1. rock-salt PbTe in Fm-3m: GGA-PBE (remark: without LO-TO splitting) highest optical phonon frequency at Γ 27 1/cm; vs measured: highest zone-centre phonon = 18 cm⁻¹ (rock salt, 5 K, optical spectroscopy)
2. Rb3Cl2Br in P-3m1, fixed Cs3Cl2Br cell: GGA-PBE (remark: without LO-TO splitting) highest optical phonon frequency at Γ 90 1/cm
3. ordered GeS0.5Se0.5 in R-3m: PET-OMat-S (machine-learned potential) (remark: without LO-TO splitting) highest optical phonon frequency at Γ 178 1/cm
4. InAlSe3 in R32: GGA-PBE (remark: without LO-TO splitting) highest optical phonon frequency at Γ 276 1/cm
5. ordered Ge0.5Sn0.5Te2, 2D sheet: PET-OMAD-S (machine-learned potential) (remark: without LO-TO splitting) highest optical phonon frequency at Γ 167 1/cm
6. boron nitride in F-43m: GGA-PBE (remark: without LO-TO splitting) highest optical phonon frequency at Γ 1028 1/cm; vs measured: highest zone-centre phonon = 1055 cm⁻¹ (zinc blende, UV Raman)
7. ordered Ge0.5Si0.5O2 in Cmmm, under uniaxial strain of +1.2% in the [100] direction: r²SCAN (remark: without LO-TO splitting) highest optical phonon frequency at Γ 896 1/cm
8. TaTi2C2Si in P-6m2: SevenNet-0 (machine-learned potential) (remark: without LO-TO splitting) highest optical phonon frequency at Γ 649 1/cm
9. lanthanum dihydride in Fm-3m, fixed LuH2 cell: optB88-vdW (remark: without LO-TO splitting) highest optical phonon frequency at Γ 1396 1/cm
10. WSSe, 2D sheet, +3% equibiaxial in-plane strain: WC (remark: without LO-TO splitting) highest optical phonon frequency at Γ 404 1/cm
11. FeCoAl2 in Pmc2_1: SevenNet-0 (machine-learned potential) (remark: without LO-TO splitting) highest optical phonon frequency at Γ 398 1/cm
12. CsKBrI in P4mm, +2% biaxial strain in the (100) plane: GGA-PBEsol (remark: without LO-TO splitting) highest optical phonon frequency at Γ 93 1/cm
13. Ga2PSb in P-4m2, +1% biaxial strain in the (001) plane: GGA-PBEsol (remark: without LO-TO splitting) highest optical phonon frequency at Γ 316 1/cm
14. TiNbRu2 in Fm-3m, under 10 GPa pressure: GGA-PBEsol (remark: without LO-TO splitting) highest optical phonon frequency at Γ 231 1/cm
15. zinc blende aluminum nitride: PBE+D3(BJ)-ATM (remark: without LO-TO splitting) highest optical phonon frequency at Γ 653 1/cm; vs measured: AlN (F-43m): highest zone-centre phonon = 646 cm⁻¹ (film, infrared spectroscopic ellipsometry)
16. hexagonal vanadium diboride: r²SCAN (remark: without LO-TO splitting) highest optical phonon frequency at Γ 937 1/cm